Calculated properties

With r2SCAN+SOC, we obtain for the (101) surface of Tl2SeI4 (No. 139) (11.7 Å film) (remark: doubtful: it includes the strain energy of another functional's geometry) a surface formation energy of 0.1 J m⁻².
With DFT-PBEsol, we obtain for a neutral Ca self-interstitial in Au4LaCa3 (No. 229) (32-atom cell, from the pure elements) a formation energy of 2.6 eV.
With r2SCAN+D3(BJ), we obtain for a Zn atom occupying a Mo lattice site in wolframite-type MoMgO4 (No. 13) (1 in 4) a cell spin magnetic moment of 4 μ_B and a maximum atom-resolved spin moment of 0.892 μ_B.
Calculations on ZnPt5Ta4 (No. 123) with r2SCAN+SOC yield a DOS near EF (about ±0.4 eV) of 0.466 states/eV per atom.
Calculations on a neutral In antisite on the Pd site (next to 4 In and 8 Pd) in InPd6Hf (No. 123) (32-atom cell) with DFT (r2SCAN) yield an average outward displacement of the defect's nearest neighbors of 0.034 angstrom and a greatest distance moved by any host atom of 0.141 angstrom.
Calculations on the (101) surface of Au3Ca2Sr (No. 123) (13.8 Å film) with hybrid DFT (HSE06) yield a WF of 3.1 eV.
Calculations on the (10-10) surface of Zn2Ag3La (No. 194) (11.8 Å film) with vdW-DF-C09 (remark: doubtful: it includes the strain energy of another functional's geometry) yield a surface formation energy of 1.5 J m⁻².
With r2SCAN+rVV10, we obtain for a Mn atom occupying a Mg lattice site in Ag3Pd2Mg3 (No. 189) (1 in 9) (remark: doubtful: it includes the strain energy of another functional's geometry) a ΔE_sub of 0.5 eV.
With HISS, we obtain for O substituting for N (site 4 of 4) in Ta7NbN4 (P3m1) (1 in 16) a DOS near EF (about ±0.4 eV) of 0.340 states/eV per atom.
Calculations on the (010) surface of VTi2Si2Ge (No. 65) (8.6 Å film) with hybrid DFT (HSE06) yield a theoretical Eg of 0.0 eV.
Calculations on a neutral Ti antisite on the Pt site in AlCuPtTi (No. 216) (32-atom cell, from the pure elements) with hybrid DFT (HSE06) (remark: doubtful: it includes the strain energy of another functional's geometry) yield a formation energy of 4.3 eV.
Calculations on a neutral I vacancy (site 2 of 3) in Na4AgI5 (R-3m) (30-atom cell, from the pure elements) with WC (remark: doubtful: it includes the strain energy of another functional's geometry) yield a formation energy of 4.0 eV.
With DFT-PBEsol, we obtain for neutral Cu in an interstitial position in Zn3Cd4S5Te2 (No. 160) (42-atom cell, from the pure elements) a formation energy of 1.6 eV.
With BEEF-vdW, we obtain for Cd2GeSiP4 (No. 82) a volume of 23 A^3/atom.
Calculations on a thin (001)-oriented layer of WV (about 9 Å thick ({110} on the underlying cubic axes), with Ti for the outermost V) with MS-PBEl yield a theoretical Eg of 0.0 eV.
With r2SCAN+D3(BJ), we obtain for an isolated sheet of Sb2S3 (No. 11) (2 layers) a conduction-band effective mass of 0.28 m0.
Calculations on Sr2K2Ge2O7 (No. 147) with DFT-PBEsol (remark: doubtful) yield a directionally averaged hole effective mass (harmonic mean) of 3.979 m0.
Calculations on a Ge atom occupying an As lattice site in In3AsSSe2 (No. 31) (1 in 4) with PET-OMat-S (machine-learned potential) yield a ΔE_sub of 1.1 eV.
With OFR2, we obtain for CdAg2SiS4 (No. 31) a theoretical Eg of 1.1 eV. In the lab, it shows a band gap of 2.56 eV (powder, diffuse reflectance).
With hybrid DFT (HSE06), we obtain for neutral Kr in an interstitial position in TlCdCsCl6 (No. 149) (27-atom cell) a greatest distance moved by any host atom of 0.218 angstrom.
Calculations on a neutral missing S atom in ordered Hg0.75Zn0.25S (No. 215) (32-atom cell, from the pure elements) with r2SCAN+SOC (remark: doubtful: it includes the strain energy of another functional's geometry) yield a formation energy of 1.7 eV.
Calculations on the (001) surface of IrRu5Nb4 (No. 2) (12.2 Å film) with DFT (LDA) (remark: doubtful: it includes the strain energy of another functional's geometry) yield a surface formation energy of 3.2 J m⁻².
With r2SCAN+rVV10, we obtain for the (110) surface of SnNi2Nb (No. 225) (8.7 Å film) a DOS near EF (about ±0.2 eV) of 0.549 states/eV per atom.
With DFT-PBEsol, we obtain for a neutral F interstitial in BaSrBiF2 (I4mm) (25-atom cell, from the pure elements) (remark: doubtful: a reported test of magnetic order or of stability may not show what is said of it) a formation energy of -4.0 eV.
With HSE06+D3, we obtain for GaAl5In2Te2Se2S4 (No. 8) a volume of 26 A^3/atom.
Calculations on a Fe atom occupying a Co lattice site (next to 4 Al and 4 Co) in AlCo3 (No. 225) (1 in 24) with PBEsol+DMFT yield a max. long-lived d moment (PM state) of 1.712 μ_B and a largest instantaneous d-shell magnetic moment of 2.273 μ_B.
Calculations on PbSrBaF6 (No. 44) with TASK yield a directionally averaged hole effective mass (harmonic mean) of 2.868 m0.
Calculations on a neutral W vacancy (site 1 of 2) in WMo (P4/nmm) (32-atom cell, W-rich) with DFT-PBEsol (remark: doubtful) yield a formation energy of 3.3 eV.
Calculations on a Ga atom occupying a Si lattice site (site 1 of 3) in Mo2Ti3Si3C8 (No. 156) (11.1% Ga) with hybrid DFT (HSE06) yield a DOS near EF (about ±0.4 eV) of 0.246 states/eV per atom.
With SevenNet-0 (machine-learned potential), we obtain for O substituting for N in Ti4SiN2 (Cmcm) (1 in 12) a ΔE_sub of -1.2 eV.
Calculations on the (100) surface of Ir2MoTi3 (No. 65) (8.7 Å film) with DFT (LDA) yield a DOS near EF (about ±0.2 eV) of 0.773 states/eV per atom.
With DFT-PBEsol, we obtain for a Cd atom occupying an In lattice site in a sheet of In2Si2P3Br3 (16.7% Cd) (remark: doubtful) a WF of 5.8 eV.